Calculations on the (111) facet of chalcopyrite BeSnP2 with r2SCAN meta-GGA (remark: may be polar) yield a surface energy γ of 1.12 J/m².

With r2SCAN meta-GGA, we obtain for pyrochlore Lu2Pt2O7 a calculated lowest direct bandgap of 2.45 eV.

With r2SCAN+rVV10, we obtain for the neutral Ag vacancy (V_Ag) in Tl2Ag2HfTe4 (P42/mcm) (at the Ag-rich extreme) an E_f of 0.89 eV.

With r2SCAN+U, we obtain for Mg7MnO8 (Fm-3m) a magnetic moment per atom of 0.00 μB/atom.

Calculations on LaRuIrSi2 (I-4m2) with r2SCAN meta-GGA yield a mean formation energy of a set of vacancies of 2.61 eV.

With G0W0 with spin-orbit coupling, we obtain for Ga6SnO10F2 (C2/m) a calculated electronic band gap of 4.53 eV.

With r2SCAN meta-GGA, we obtain for NaZrIr5Si2 (P4/mmm) a formation enthalpy of -0.64 eV atom⁻¹.

Calculations on CuMgTe2Se2O10 (P-1) with r2SCAN+U+rVV10 yield a magnetic moment per atom of 0.00 μB/atom.

With r2SCAN+rVV10, we obtain for Cu(N2)(AsF6) (P21/c) a crystallographic density Dx of 3.54 g/cm^3, an E_compound − E_competing phases of 31 meV per atom and a crystal binding energy relative to isolated atoms of 3.90 eV atom⁻¹.

Calculations on the (001) facet of ε1-Cu3Ge (Pmmn) (slab: large) with r2SCAN meta-GGA yield a hydrogen adsorption energy calculated with the r²SCAN functional of -0.31 eV, a CH3 adsorption energy using the regularized-restored SCAN (r²SCAN) functional of 0.73 eV and an E_ads(H) − E_ads(CH3) (r²SCAN) of -1.04 eV.

Calculations on the (111) facet of Bi2PdO4 (P4/ncc) with r2SCAN meta-GGA yield a surface energy γ of 0.64 J/m².

With r2SCAN+rVV10, we obtain for Cs2C14As3 (P-1) a magnetic moment per atom of 0.02 μB/atom.

With DFT (PBEsol), we obtain for PtCu (P-6m2) a magnetic moment per atom of 0.00 μB/atom.

With r2SCAN meta-GGA, we obtain for the (110) facet of pyrochlore Sc2Si2O7 (Fd-3m) an E_vac − E_VBM of 6.39 eV.

With r2SCAN meta-GGA, we obtain for the (112) surface of Ni2CuAl (I4/mmm) (no spin) a work function φ of 4.91 eV.

Experiment gives Sc2Te3 (Fddd) a volume of 29.41 Å³/atom (298 K, diffraction). Calculations on Sc2Te3 (C2/m) with r2SCAN+rVV10 yield a cell volume per atom of 30.0 Å³ per atom.

Calculations on TaBO4 (I41/amd) with r2SCAN meta-GGA yield a formation enthalpy of -2.93 eV atom⁻¹.

Calculations on AlSi4C4N (Pmn21) with GW (G₀W₀@r2SCAN) yield a calculated electronic band gap of 2.67 eV.

With r2SCAN meta-GGA, we obtain for the (10-11) facet of Nb6Ni16Ge3As4 (R-3m) (ISPIN = 1) a surface energy γ of 1.86 J/m².

Calculations on Al3RuO6 (C2) with HSE06 hybrid DFT yield a cell volume per atom of 8.9 Å³ per atom.

With r2SCAN+rVV10, we obtain for InAs5O9 (P-3) a calculated lowest direct bandgap of 0.55 eV.

Calculations on Ba3Pb2O3 (P4/nmm) with r2SCAN+rVV10 yield a shear modulus of 23 GPa and a modulus of elasticity in tension of 62 GPa.

With r2SCAN meta-GGA, we obtain for Zr3Ni5Pd4 (C2/m) a bulk modulus K of 186 GPa.

Calculations on Gd2O2(CO3) (Pnma) with r2SCAN meta-GGA yield a calculated electronic band gap of 4.59 eV.